1. cubic Gd$_3$AlO(100) (space group Pm$\bar{3}$m, #221): the study of adsorption in HSE06 (starting from r2SCAN's structures) E$_{ads}$ of CO (HSE06) -3.30 eV
2. cubic PdCdSb (space group F$\bar{4}$3m, #216): r2SCAN mass per unit volume 8.61 g/cm3, E$_{compound}$ − E$_{competing}$ phases -31 meV atom⁻¹, crystal binding energy relative to isolated atoms 2.95 eV per atom, Fermi-level density of states 0.34 per eV per atom
3. alpha-quartz silicon(IV) oxide (space group P3$_1$21, #152): r2SCAN mass per unit volume 2.64 g/cm3, crystal binding energy relative to isolated atoms 6.47 eV per atom; vs measured: density 2.65 g/cm³ (α-quartz (low quartz)), cohesive energy 446 kcal/mol (quartz, 298 K)
4. Mn3CoRu2As3 (space group Amm2), (102) surface, slab: large: learned potential, on a structure that it relaxed and DFT didn't MLIP adsorption energy of H (MLIP-relaxed structure, no DFT relaxation) -0.65 eV, CO adsorption energy from a machine learning potential (structure relaxed with that potential, not DFT) -1.74 eV, MLIP adsorption energy of H relative to that of CO (MLIP-relaxed structure, no DFT relaxation) 1.09 eV
5. stannite CuZn2InS4 (space group I-42m), (001) surface: r2SCAN+rVV10 E$_{surf}$ 0.89 J m-2
6. ZnAl2S4 (space group Fd-3m): r2SCAN mass per unit volume 3.27 g/cm3, E$_{compound}$ − E$_{competing}$ phases -27 meV atom⁻¹, crystal binding energy relative to isolated atoms 4.13 eV per atom; vs measured: density 3.3 g/cm³ (spinel, experimental density)
7. orthorhombic Mo$_{16}$Ni$_{31}$Sn (space group Fmm2, #42): r2SCAN (remark: metallic, and in good metals electrons carry most of the heat) Debye velocity v$_D$ 3.43 km s⁻¹, fastest elastic wave speed in any crystal direction 6.77 km s⁻¹, lowest elastic wave velocity along any direction 2.18 km s⁻¹, longitudinal acoustic impedance of the polycrystalline aggregate 60.8 MRayl, Cahill minimum thermal conductivity κ$_{min}$ at 300 K 1.10 W/(m·K)
8. orthorhombic GeAs$_2$ (germanium diarsenide) (space group Pbam, #55): r2SCAN+D4 average volume per atom 24.2 Å³/atom
9. rhombohedral Sc$_2$O (space group R$\bar{3}$m, #166): r2SCAN+rVV10 mass per unit volume 3.80 g/cm3, crystal binding energy relative to isolated atoms 5.85 eV per atom, Fermi-level density of states 0.789 per eV per atom
10. CuAu-I-type platinum manganese, double counting: fixed, kelvin: 600: r2SCAN+DMFT at 600 K with a fixed double counting, paramagnetic paramagnetic DMFT band gap 0.0 eV, largest long-time local moment (z component, paramagnetic DMFT) 3.85 μB, largest instantaneous local magnetic moment along one axis from DMFT 3.97 μB; vs measured: MnPt (P4/mmm): band gap 0 eV (metallic, no gap)
11. tetragonal GeSiS$_4$ (space group I$\bar{4}$, #82): an optimally tuned hybrid (PBE-based, with a spin-orbit correction) calculated E$_g$^dir − E$_g$ (optimally tuned hybrid) 0.33 eV
12. rock-salt barium polonide(100): r2SCAN E$_{surf}$ 0.27 J m-2
13. Bi2SnSe4 (space group R-3m): r2SCAN mass per unit volume 6.87 g/cm3, E$_{compound}$ − E$_{competing}$ phases 12 meV atom⁻¹, crystal binding energy relative to isolated atoms 2.99 eV per atom
14. monoclinic K$_2$TeSe$_3$ (space group P2$_1$/c, #14): r2SCAN magnetic moment per atom 0.00 μB/atom
15. rhombohedral ZnNiF$_6$ (space group R$\bar{3}$, #148): r2SCAN mass per unit volume 4.46 g/cm3, E$_{compound}$ − E$_{competing}$ phases -95 meV atom⁻¹, crystal binding energy relative to isolated atoms 3.44 eV per atom
16. tetragonal YAl$_2$ (yttrium dialuminide) (space group I4$_1$/amd, #141): r2SCAN mass per unit volume 3.50 g/cm3, E$_{compound}$ − E$_{competing}$ phases 126 meV atom⁻¹, crystal binding energy relative to isolated atoms 4.22 eV per atom, Fermi-level density of states 0.59 per eV per atom; vs measured: YAl2 (Fd-3m): density 3.933 g/cm³ (X-ray density)
17. La3Pd2Cu3 (space group P-62m): r2SCAN average volume per atom 21.9 Å³/atom
18. triclinic ZnCrP$_2$O$_7$ (space group P$\bar{1}$, #2): HSE06 calculated minimum vertical gap between the valence and conduction bands 4.35 eV, mass per unit volume 3.91 g/cm3, E$_{compound}$ − E$_{competing}$ phases 26 meV atom⁻¹
19. Sr16Cu7WO28 (space group P1): r2SCAN+U average volume per atom 14.4 Å³/atom
20. triclinic LaMnO(AsO$_4$) (space group P$\bar{1}$, #2): r2SCAN magnetic moment per atom 0.00 μB/atom
21. monoclinic Ti$_6$O$_7$ (space group C2/m, #12): r2SCAN mass per unit volume 4.79 g/cm3, E$_{compound}$ − E$_{competing}$ phases 36 meV atom⁻¹, crystal binding energy relative to isolated atoms 6.60 eV per atom, Fermi-level density of states 0.25 per eV per atom
22. monoclinic BaSm$_2$Mo$_4$O$_{16}$ (space group C2/c, #15): r2SCAN average volume per atom 14.2 Å³/atom
23. alpha-strontium monoaluminate: r2SCAN+rVV10 ΔH$_f$ -3.36 eV per atom; vs measured: formation enthalpy -2340.5 kJ/mol (298 K)
24. MoSe (space group P63/m): r2SCAN mass per unit volume 5.99 g/cm3, E$_{compound}$ − E$_{competing}$ phases 58 meV atom⁻¹, crystal binding energy relative to isolated atoms 4.58 eV per atom, Fermi-level density of states 0.52 per eV per atom